Simulation summary

hexagonal BaPt5 (space group P6/mmm), (0001) biaxial strain, ε = -0.75% | DFT (PBEsol) | density of electronic states g(E) within roughly 0.2 eV on either side of the Fermi level: 0.627 states/eV per atom
Ga2PSb (space group R3m), on the lattice of Ga2AsSb | PBE+D3(BJ) | density of electronic states g(E) within roughly 0.2 eV on either side of the Fermi level: 0.060 states/eV per atom
Cu2ZnPbS4 (space group Pmn21) | DFT (PBEsol) | average volume per atom: 20.2 Å³ per atom
SiGe (space group Pm), +1.6% uniaxial strain along [010], other dimensions held | Tersoff (force field) | strain energy per atom: 2.830 meV per atom | applied uniaxial stress (σ > 0 for tension): 2.623 GPa
orthorhombic MnCoPdNi (space group Pmmm) | PET-OMat-S (machine-learned potential) | shear modulus (VRH average): 77.03 GPa | E_VRH: 193.9 GPa | VRH Poisson's ratio: 0.259 | longitudinal wave speed c_L in a polycrystal: 5.058 km s⁻¹ | transverse sound velocity v_t of the polycrystalline aggregate: 2.886 km s⁻¹ | elastic Debye temperature θ_D: 411.2 K
tetragonal ZnO (space group P42/mnm) | DFT (PBEsol) | average volume per atom: 12.4 Å³ per atom [experiment: ZnO (P63mc): volume = 11.90 Å³/atom (293 K, diffraction)]
Sc2Pd3Al3 (space group P-4m2), +0.75% biaxial strain in the (001) plane | DFT (PBE) | density of electronic states g(E) within roughly 0.2 eV on either side of the Fermi level: 0.751 states/eV per atom
MgCdS2 (space group R-3m), +0.75% biaxial strain in the (0001) plane | PET-OMat-S (machine-learned potential) | average volume per atom: 19.6 Å³ per atom
rhombohedral Al4C2TeSe (space group R3m) | r2SCAN+D3(BJ) | ΔH_f: -0.22 eV/atom
rhombohedral WS2 (space group R-3m) | rev-vdW-DF2 | density of electronic states g(E) within roughly 0.2 eV on either side of the Fermi level: 0.347 states/eV per atom | average Fermi velocity: 4.542 10⁵ m/s
BaTiS3 (space group R3m) | SCAN | harmonic mean of the directional hole effective masses: 0.535 mₑ | shear modulus (VRH average): 34.47 GPa | E_VRH: 88.70 GPa | ΔE relative to Amm2: -1.19 meV per atom | VRH Poisson's ratio: 0.287
InSe, nanosheet, ε_biax = -0.5% in plane | AM05 | strain energy per atom: 0.366 meV per atom | average in-plane stress (tensile positive): -0.340 N/m